According to SevenNet-l3i5+D3(BJ) (machine-learned potential), VNO$_{2}$F$_{6}$ [C2/m] (remark: doubtful: it relaxed to a cell whose proportions differ from the given one's by over 8%) has a mean atomic volume of 14.0 Å³/atom.
At the LAK level, Mg6Si2NF [Fm-3m] (remark: doubtful: it includes the strain energy of another functional's geometry) shows a formation energy of -0.68 eV per atom.
According to HSE06, Al$_{2}$AuCuSe$_{4}$ [I$\bar{4}$] has a mean atomic volume of 23.0 Å³/atom.
At the HSE12 level, NbMn$_{2}$CuO$_{6}$ [R3] shows a mean atomic volume of 11.0 Å³/atom.
According to OFR2, MgAu$_{3}$ [I4/mmm] (+2% uniaxial strain along [001]) has a mean atomic volume of 17.0 Å³/atom. In the lab, unstrained MgAu3 (Cmcm) shows a volume of 16.92 Å³/atom (diffraction).
According to SOGGA, a freestanding sheet of TiWSeS$_{3}$ has an electronic density of states near the Fermi level (within about 0.2 eV) of 0.591 states/eV per atom.
According to SevenNet-l3i5 (machine-learned potential), OsPbF$_{6}$ [R$\bar{3}$] (remark: without LO-TO splitting) has a highest optical phonon frequency at Γ of 619 cm⁻¹.
At the r2SCAN level, Ga$_{2}$Hf$_{5}$N$_{3}$ [R$\bar{3}$m] shows a formation energy of -1.41 eV per atom.
According to r2SCAN, AuLiRb$_{2}$H$_{6}$ [I4/mmm] (-0.5% uniaxial strain along [100]) has an energy difference ΔE with respect to the unstrained lattice of 0.071 meV atom⁻¹ and a uniaxial normal stress (compression negative) of -0.153 GPa.
According to PBEsol, Ni$_{2}$PtCo$_{2}$Mn$_{3}$ [Fmm2] (-2.4% biaxial strain in the (001) plane) (remark: doubtful) has an electronic density of states near the Fermi level (within about 0.4 eV) of 1.157 states/eV per atom, a maximum site-projected spin moment of 2.713 μ_B, an energy difference ΔE with respect to the unstrained lattice of 15.91 meV atom⁻¹ and a direction-averaged in-plane stress σ$_{ip}$ (positive for tension) of -9.821 GPa.
At the r2SCAN level, Nb6FeSb2 [P-62m] shows an electronic density of states near the Fermi level (within about 0.2 eV) of 0.663 states/eV per atom, a Voigt–Reuss–Hill shear modulus of 68.13 GPa, a polycrystalline Young's modulus (Hill) of 181.1 GPa, an elastic stiffness coefficient c$_{11}$ of 282.8 GPa, an elastic stiffness coefficient c$_{12}$ of 144.8 GPa and an elastic stiffness coefficient c$_{13}$ of 124.2 GPa.
At the PET-MAD-S 1.6 (machine-learned potential) level, KLiCrO4 [I-4] (+1% biaxial strain in the (001) plane) shows a mean atomic volume of 17.3 Å³/atom. In the lab, unstrained KLiCrO4 (Pna21) shows a volume of 15.01 Å³/atom (diffraction).
According to OFR2, Ir$_{4}$Fe$_{11}$Mn [Pm$\bar{3}$m] (+0.8% biaxial strain in the (001) plane) has a calculated bandgap energy of 0.00 eV.
According to PBEsol+DMFT, Ag$_{4}$FeHf$_{5}$ [P4/mmm] has a largest long-lived d-shell local moment in the paramagnetic state of 0.467 μ_B, a largest unscreened (instantaneous) d-shell local moment of 1.713 μ_B and a quasiparticle mass renormalization of 1.168.
At the HSE06 level, WAg$_{4}$O$_{5}$ [I4/m] shows a calculated minimum direct energy gap of 0.811 eV.
At the SevenNet-l3i5 (machine-learned potential) level, Ni$_{4}$CoFe$_{3}$ [P4/mmm] shows a Voigt–Reuss–Hill shear modulus of 83.40 GPa, a polycrystalline Young's modulus (Hill) of 221.0 GPa, an elastic stiffness coefficient c$_{11}$ of 334.6 GPa, an elastic stiffness coefficient c$_{12}$ of 92.71 GPa, an elastic stiffness coefficient c$_{13}$ of 188.8 GPa and an elastic stiffness coefficient c$_{33}$ of 299.0 GPa.
At the PBEsol level, In$_{2}$Sc$_{2}$YN$_{5}$ [R3m] (+1.5% uniaxial strain along [0001]) shows a harmonic mean of the directional hole effective masses of 0.413 mₑ, an energy difference ΔE with respect to the unstrained lattice of 2.678 meV atom⁻¹ and a uniaxial normal stress (compression negative) of 4.833 GPa.
According to HSE06, kesterite-type SnZnCu$_{2}$S$_{4}$ (-1.2% uniaxial strain along [110]) has a calculated minimum direct energy gap of 1.508 eV, an energy difference ΔE with respect to the unstrained lattice of 0.859 meV atom⁻¹ and a uniaxial normal stress (compression negative) of -1.012 GPa.
According to optB88-vdW, monteponite (CdO) (-1.5% uniaxial strain along [001]) has an electronic density of states near the Fermi level (within about 0.2 eV) of 0.219 states/eV per atom, a mean Fermi velocity ⟨v$_{F}$⟩ of 2.123 10⁵ m/s, an energy difference ΔE with respect to the unstrained lattice of 1.348 meV atom⁻¹ and a uniaxial normal stress (compression negative) of -2.078 GPa.
At the HSE06 level, Cu2Sb-type AlMnGe [P4/nmm] (-2.25% biaxial strain in the (001) plane) shows a magnetization M of 0.95 μB/atom. As measured, unstrained AlMnGe (Cu2Sb type, P4/nmm) has a saturation moment per atom of 0.567 μB (spontaneous moment).
At the PBEsol level, W$_{2}$Al$_{2}$O$_{7}$ [C2/m] (at 10 GPa) shows an electronic density of states near the Fermi level (within about 0.4 eV) of 0.143 states/eV per atom.
At the OFR2 level, MoRuGe [P-6m2] shows an electronic density of states near the Fermi level (within about 0.2 eV) of 0.345 states/eV per atom and a mean Fermi velocity ⟨v$_{F}$⟩ of 5.440 10⁵ m/s.
According to vdW-DF-cx, LiRbTeBr$_{4}$Cl$_{2}$ [C2] (on the lattice of CsLiTeBr4Cl2) has a conduction-band effective mass of 1.72 mₑ.
At the optPBE-vdW level, CoBaSe$_{2}$O$_{8}$ [R$\bar{3}$] (spins up-up-down) shows a maximum site-projected spin moment of 2.580 μ_B and a ΔE with respect to the parallel-spin start of 1.383 meV per Co atom.